We ran DFT-r2SCAN on TlV3O8 in No. 11 and found that its volume per atom is 14 A^3/atom. In experiments on it, the volume is 13.55 Å³/atom (diffraction).
When Ni8ZnSi2 in No. 12 is calculated with DFT-r2SCAN, the volume per atom is 11 A^3/atom.